| Formula | Symmetry | System | observed | Functional | Remark | Result |
|---|---|---|---|---|---|---|
| Al5 Ir4 Pt1 | P4/mmm | Ge substituting for Al (Ge<sub>Al</sub>) (next to 8 Ir), 1-in-20 replacement | - | DFT-r2SCAN | - | density of states within about 0.4 eV of the Fermi level 0.208 states/eV per atom |
| V3Co | Pm-3n | Re substituting for Co, 1 in 8 | - | vdW-DF3-opt2 | - | density of states within about 0.4 eV of the Fermi level 1.003 states/eV per atom |
| Mn4 Mo1 Ti1 | F-43m | Nb substituting for Ti (Nb<sub>Ti</sub>), 1-in-4 replacement | - | DFT-PBEsol | - | density of states within about 0.4 eV of the Fermi level 1.425 states/eV per atom |
| Al6 Ni1 Zn2 | P31m | neutral Al vacancy defect (Vac<sub>Al</sub>) (4-fold site), simulation box of 27 atoms | - | DFT-r2SCAN | - | density of states within about 0.4 eV of the Fermi level 0.351 states/eV per atom |
| Al1 Co2 Ge1 Si1 | Cm | - | - | DFT-r2SCAN | - | density of states within about 0.4 eV of the Fermi level 0.345 states/eV per atom; energy of mixing from Co2AlSi2 and Co2AlGe2 in the P-3m1 structure 14.12 meV/atom |
| Mo2 S8 Ta1 Ti1 | P-6m2 | Fe substituting for Mo (Fe<sub>Mo</sub>), 1-in-6 replacement | - | rVV10 | - | density of states within about 0.4 eV of the Fermi level 0.442 states/eV per atom; spin polarisation near the Fermi level 17.48 %; largest spin moment on one atom 1.188 μB |
| As2 Cu1 Lu1 | P4/nmm | Mn substituting for Cu (Mn<sub>Cu</sub>), 1-in-8 replacement | - | DFT-r2SCAN | - | density of states within about 0.4 eV of the Fermi level 0.194 states/eV per atom; spin polarisation near the Fermi level 7.74 %; net spin moment of the cell 4.537 μB; largest spin moment on one atom 3.906 μB |
| S1 Sb2 Sc3 | P-3m1 | - | - | AM05 | - | density of states within about 0.4 eV of the Fermi level 0.372 states/eV per atom |
| Si2 Zr1 | C2/c | vanadium substituting for Zr, 1-in-10 replacement | - | SCAN+rVV10 | - | density of states within about 0.4 eV of the Fermi level 0.310 states/eV per atom |
| Nb1 Ti1 V4 | F-43m | neutral vanadium on the Nb site, simulation box of 24 atoms | - | vdW-DF3-opt1 | - | density of states within about 0.4 eV of the Fermi level 1.676 states/eV per atom |
| Hf3 S4 Te2 | C2/m | Bi substituting for Hf (Bi<sub>Hf</sub>) (5-fold site), 1-in-9 replacement | - | HISS | doubtful: the average over energy may be far from the value at the Fermi level itself, and can even change the other way | density of states within about 0.4 eV of the Fermi level 0.089 states/eV per atom |
| As2 Au1 In1 | C2/m | neutral Au vacancy defect (Vac<sub>Au</sub>), simulation box of 36 atoms | - | DFT-HSE06 | - | density of states within about 0.4 eV of the Fermi level 0.232 states/eV per atom |
| TaPt2Se6 | P-3m1 | - | - | DFT (LDA) | - | density of states within about 0.4 eV of the Fermi level 0.293 states/eV per atom |
| FeAlGe | P4/nmm | - | - | DFT (LDA) | - | density of states within about 0.4 eV of the Fermi level 0.659 states/eV per atom |
| BaAu2InBi | I-4m2 | Ga substituting for In, 1 in 5 | - | DFT-r2SCAN | - | density of states within about 0.4 eV of the Fermi level 0.443 states/eV per atom |
| C3 Hf5 Sn2 | C2/m | neutral Sn vacancy defect (Vac<sub>Sn</sub>), simulation box of 30 atoms | - | DFT-PBEsol | - | density of states within about 0.4 eV of the Fermi level 0.356 states/eV per atom |
| Al9 Ga1 Mn3 | C2/m | middle dopant pair | - | DFT-r2SCAN | - | density of states within about 0.4 eV of the Fermi level 0.392 states/eV per atom; spin polarisation near the Fermi level -13.90 %; net spin moment of the cell 10.71 μB; largest spin moment on one atom 2.120 μB; interaction energy of the pair (negative for attraction) -0.001 eV |
| Al1 Ga3 La2 Pd4 | P-4m2 | neutral Pd vacancy defect (Vac<sub>Pd</sub>) (site 3 of 3), simulation box of 30 atoms | - | DFT-r2SCAN | - | density of states within about 0.4 eV of the Fermi level 0.657 states/eV per atom |
| Al3 Ca2 Mg1 | R-3m | - | - | TM | - | density of states within about 0.4 eV of the Fermi level 0.553 states/eV per atom |
| Co1 In1 Zn1 Zr1 | F-43m | - | - | r²SCAN+rVV10 | - | density of states within about 0.4 eV of the Fermi level 0.432 states/eV per atom |
| Al2 As2 In3 N3 | Cm | neutral In vacancy defect (Vac<sub>In</sub>) (site 2 of 3), simulation box of 30 atoms | - | DFT-HSE06 | - | density of states within about 0.4 eV of the Fermi level 0.231 states/eV per atom |
| Cl1 Mo6 S15 Zr2 | P1 | - | - | r²SCAN+D3(BJ) | - | density of states within about 0.4 eV of the Fermi level 0.238 states/eV per atom |
| Nb1 S5 Te1 W2 | Cm | - | - | DFT-r2SCAN | - | density of states within about 0.4 eV of the Fermi level 0.359 states/eV per atom |
| Al3 La1 Mn1 | R-3m | Co substituting for Mn (Co<sub>Mn</sub>), 1-in-7 replacement | - | DFT-r2SCAN | - | density of states within about 0.4 eV of the Fermi level 0.333 states/eV per atom |
| L21 ScPd<sub>2</sub>Ga | - | Pb substituting for Ga (Pb<sub>Ga</sub>), 25% Pb doping | - | DFT-HSE06 | - | density of states within about 0.4 eV of the Fermi level 0.383 states/eV per atom |
| La6 P2 Se3 Si1 | C2/m | - | - | DFT-PBEsol | - | density of states within about 0.4 eV of the Fermi level 0.356 states/eV per atom |
| Au2 In1 Ni2 | C2/c | - | - | DFT-HSE06 | - | density of states within about 0.4 eV of the Fermi level 0.375 states/eV per atom |
| Co1 Ru1 Si2 Y2 | P-4m2 | neutral interstitial H (H<sub>i</sub>), simulation box of 24 atoms | - | DFT-PBEsol | - | density of states within about 0.4 eV of the Fermi level 0.561 states/eV per atom |
| Fe2 O1 S2 Sr1 | Pmmn | Ga substituting for Fe (Ga<sub>Fe</sub>), 25% Ga doping | - | DFT-r2SCAN | not the ground state; doubtful: the average over energy may be far from the value at the Fermi level itself, and can even change the other way | density of states within about 0.4 eV of the Fermi level 0.291 states/eV per atom |
| ZrMn6Sn6 | P6/mmm | - | ordered moment 2.11 μB (powder, for Mn, 2 K, neutron diffraction) | DFT (LDA) | - | density of states within about 0.4 eV of the Fermi level 0.634 states/eV per atom; spin polarisation near the Fermi level 1.64 %; largest spin moment on one atom 2.141 μB |
| Al1 Co2 Si2 | P-3m1 | Sb substituting for Co (Sb<sub>Co</sub>), 1-in-12 replacement | - | r²SCAN-L | - | density of states within about 0.4 eV of the Fermi level 0.282 states/eV per atom |
| Al5 Rh1 Y1 | P4/mmm | Cd substituting for Al (Cd<sub>Al</sub>) (12-fold site), 2.5% Cd doping | - | r²SCAN+SOC | doubtful: the k-mesh, or the interpolation on it, may be too coarse | density of states within about 0.4 eV of the Fermi level 0.242 states/eV per atom |